DFT results

* HgTe in F$\bar{4}$3m: GGA-PBEsol G$_H$ 14.01 GPa, VRH-averaged elastic modulus E 37.82 GPa, elastic stiffness c11 52.31 GPa, elastic stiffness c12 36.70 GPa, elastic stiffness c44 20.71 GPa, Poisson's ratio (Voigt–Reuss–Hill average) 0.350 [experiment: shear modulus = 14.7 GPa, Young's modulus = 39.4 GPa (290 K, Hill average from single-crystal stiffnesses), C11 = 54.8 GPa (zincblende, 290 K), C12 = 36.76 GPa (single crystal, 290 K, ultrasonic), C44 = 21.1 GPa (single crystal), Poisson's ratio = 0.344 (isotropic average of measured elastic constants)]
* Li$_2$LaSn in Fm$\bar{3}$m: GGA-PBE computed band gap 0.00 eV
* Mg2ZnO3 in P-3m1, +2% biaxial strain in the (0001) plane, other dimensions held: GGA-PBEsol minimum optical phonon frequency ω$_{min}$ at the Γ point (imaginary modes negative) 108.1 cm⁻¹, mean high-frequency relative permittivity 3.563, mean long-wavelength refractive index 1.888, signed birefringence (n$_ε$ − n$_ω$) -0.002
* Al$_2$NP in P$\bar{6}$m2: DFT-LDA (remark: without LO-TO splitting) highest optical phonon frequency at Γ 752 cm⁻¹
* TaNb$_2$P$_3$ in Imm2, [010], [100] shear strain component = +0.75%: GGA-PBEsol mean nearest-neighbor separation 2.513 Å, shortest P–X distance (X in the first shell) 2.512 Å, maximum first-shell P–neighbour separation r$_{max}$ 2.533 Å
* Sr$_2$ZrPbS$_6$ in P$\bar{3}$m1, under 4.5 GPa: GGA-PBE N(E) within ~0.2 eV of E$_F$ 0.181 states/eV per atom
* ScTiN$_2$ in R$\bar{3}$m: GGA-PBEsol computed band gap 0.00 eV
* CdTe, (001)-plane biaxial strain: -2%: SevenNet-0 (machine-learned potential) minimum optical phonon frequency ω$_{min}$ at the Γ point (imaginary modes negative) 128.8 cm⁻¹
* SnGeSiN$_4$ in Pm: GLLB-SC (remark: doubtful) harmonic mean of the directional hole effective masses 1.790 m₀
* GaVC2 in No. 186: GGA-PBE computed band gap 0.35 eV
* Sn$_5$S$_3$Se$_7$ in Cm, (010)-plane biaxial strain: +0.8%: B3LYP computed band gap 1.64 eV
* Zn$_4$SSe$_2$Te in P3m1, (0001)-plane biaxial strain: +0.8%: PBEsol+D3(BJ) atomic volume 22.3 Å^3/atom
* MnSnN2 in P3m1: DFT-LDA enthalpy of formation -0.21 eV per atom
* SnO$_2$ in P3$_2$21: GGA-PBE elastic stiffness c33 43.13 GPa, elastic stiffness c44 7.91 GPa, Poisson's ratio (Voigt–Reuss–Hill average) 0.312, polycrystalline longitudinal elastic wave velocity v$_l$ 2.332 km s⁻¹, polycrystalline transverse sound velocity 1.219 km s⁻¹, Debye temperature Θ$_D$ from the average sound velocity 153.6 K [experiment: SnO2 (P42/mnm): Poisson's ratio = 0.29 (298 K), longitudinal speed of sound = 7.05 km/s, transverse speed of sound = 3.809 km/s (single crystal, Voigt-Reuss-Hill average of ultrasonic elastic constants), Debye temperature = 555 K (single crystal, from elastic constants, from ultrasonic elastic constants)]
* YInGa$_2$O$_6$ in R3: DFT-LDA harmonic mean of the directional hole effective masses 1.791 m₀
* Pb$_2$TiSnO$_6$ in Pmm2, at the lattice parameters of Ba$_2$TiSnO$_6$: GGA-PBE computed band gap 1.77 eV